compound	symmetry	case	functional	remark	result	lab value
TaTi$_2$S$_5$Se	#156	under 1.5 GPa pressure	rVV10	without LO-TO splitting	highest zone-center phonon frequency 381 cm-1	-
ScAl4N5	I-4m2	-	PET-MAD-S 1.6+D3(BJ) (machine-learned potential)	-	lowest optical phonon at the zone centre (negative if imaginary) 149.6 cm⁻¹; mean lattice thermal conductivity at 300 K 111.3 W/(m K); lattice thermal conductivity across the c axis at 300 K 142.1 W/(m K); mean lattice thermal conductivity at 300 K with a single isotope of each element 111.4 W/(m K)	-
orthorhombic PbO	-	(100) in-plane biaxial strain of -0.5%	LDA	-	volume 18.1 Å³/atom	unstrained PbO (Pbcm): volume = 19.30 Å³/atom (diffraction)
Sr2Ni3AuZn4	Amm2	-	r2SCAN+rVV10	-	volume 18.1 Å³/atom	-
chalcopyrite ZnGeAs2	I-42d	-	r²SCAN	-	calculated smallest direct gap 0.604 eV	band gap = 1.15 eV (chalcopyrite, at Γ)
CrNi3Zn2	P4/mmm	-	HSE06	-	formation energy 0.14 eV/atom	-
Ni$_2$W$_3$	#12	-	TM	-	density of states within about 0.2 eV of the Fermi level 0.509 states/eV per atom	-
Ga$_3$InNP$_2$As	#25	-	HSE06	-	energy of mixing from In4NP2As and Ga4NP2As in the Pmm2 structure -27.77 meV/atom	-
orthorhombic NiSi	#62	-	PBEsol	-	electron-phonon coupling constant λ 0.203; electrons' mean free path at 300 K 15.67 nm	-
HfAuCu4	F-43m	at 4 GPa	r²SCAN	-	lattice constant a 6.839 Å; density 13.08 g/cm³; mean distance to the nearest neighbour 2.554 Å; shortest distance from Hf to its first shell of neighbours 2.836 Å; longest distance from Hf to its first shell of neighbours 2.961 Å; change in volume -2.173 %	-
CoYC$_2$	#38	-	r²SCAN	-	transverse speed of sound in a polycrystal 4.146 km/s; elastic Debye temperature 600.1 K	-
Fe6PbSi	P4/mmm	-	r²SCAN	doubtful: it relaxed to a cell whose proportions differ from the given one's by over 8%	bulk modulus 146 GPa	-
BaCuGaGe2	I-4m2	-	PET-MAD-S 1.6 (machine-learned potential)	-	formation energy -0.41 eV/atom	-
CsIF$_2$	#194	-	PBEsol	-	elastic constant C44 -0.92 GPa	-
AgYSrSe$_3$	#63	-	HISS	-	hole mass (harmonic mean over directions) 0.461 m_e	-
Zn$_4$HgMg$_3$S$_8$	#156	-	PBEsol	-	mean electron effective mass 0.19 m_e	-
double perovskite Ba$_2$NaO$_6$I	-	-	HSE06+BSE	-	binding energy of the lowest direct exciton 1.111 eV; refractive index at 589 nm with excitons 1.916	-
Ni$_2$Co$_2$AsP	#74	-	PBEsol	-	highest zone-centre vibration of the computed cell 459.1 cm⁻¹	-
Zr$_3$S$_5$Te	#156	-	rVV10	-	volume 24.4 Å³/atom	-
VY$_4$P$_2$Se	#10	-	PBEsol	-	lowest optical phonon at the zone centre (negative if imaginary) 56.23 cm⁻¹	-
Ca2Sc6O	Fm-3m	-	MACE-MPA-0 (machine-learned potential)	without LO-TO splitting	highest zone-center phonon frequency 298 cm-1	-
Co$_3$N	#182	(11$\bar{2}$0) in-plane biaxial strain of -0.75%	PBEsol	-	density of states within about 0.2 eV of the Fermi level 1.201 states/eV per atom; spin polarisation near the Fermi level -41.51 %; largest spin moment on one atom 0.829 μB; energy relative to the unstrained cell 1.246 meV/atom; mean in-plane stress, positive in tension -2.972 GPa	-
Zn5S2Se2Te	I-4m2	-	PBEsol	-	volume 22.1 Å³/atom	-
Nb$_4$S$_5$Se$_3$	#8	-	r2SCAN+D3(BJ)	-	volume 20.7 Å³/atom	-
Hg4ZnS5	R3m	-	Stillinger-Weber (force field)	-	lowest optical phonon at the zone centre (negative if imaginary) 32.58 cm⁻¹	-
AuK$_4$I$_2$Cl	#10	-	r²SCAN	-	density 3.406 g/cm³; mean distance to the nearest neighbour 3.328 Å; lattice constant a 8.294 Å; lattice constant b 4.796 Å; lattice constant c 8.351 Å; β of the conventional cell 109.4 °	-
Gd3NiAg2	P4/mmm	-	r²SCAN	-	bulk modulus 72 GPa	-
scheelite-type VScO$_4$	#88	(110) in-plane biaxial strain of -2%	r²SCAN	-	lattice constant c 10.41 Å; density 4.320 g/cm³; mean distance to the nearest neighbour 1.802 Å; shortest distance from V to its first shell of neighbours 1.709 Å; longest distance from V to its first shell of neighbours 1.749 Å; strain normal to the (110) plane 2.450 %	unstrained VScO4 (I41/amd): density = 3600 kg/m³, or 3.6 g/cm³
Sn₄SSeTe₂	R3̄m, No. 166	lattice parameters set to Pb₄SSeTe₂ values	PET-MAD-S 1.6 (machine-learned potential)	without LO-TO splitting	highest zone-center phonon frequency 177 cm-1	-
Cd2Sn2As2PSb	C2	-	PET-OMAD-S (machine-learned potential)	-	shear modulus (Hill average) 24.12 GPa; Young's modulus (Hill average) 62.78 GPa; highest zone-centre vibration of the computed cell 315.6 cm⁻¹; energy of mixing from Cd2Sn2As3Sb and Cd2Sn2P3Sb in the C2 structure -3.256 meV/atom; Poisson's ratio (Hill average) 0.301; longitudinal speed of sound in a polycrystal 3.909 km/s	-
BaTiRhP2	F222	-	PBEsol	-	calculated band gap 0.00 eV	-
BeCd$_4$SeTe$_4$	#119	-	PET-OMAD-S (machine-learned potential)	-	lowest optical phonon at the zone centre (negative if imaginary) 28.65 cm⁻¹	-